Simulation summary

At the MS2 level, beta-tungsten oxide (W10O29) shows an a-axis lattice constant of 12.137 angstrom, a lattice constant b of 3.774 angstrom, a unit-cell edge length c of 23.603 angstrom and a ∠(a, c) of 94.91 °. Experiment gives it a = 12.08, b = 3.782, c = 23.62 Å (polycrystal, powder X-ray diffraction, on the paper's own axes).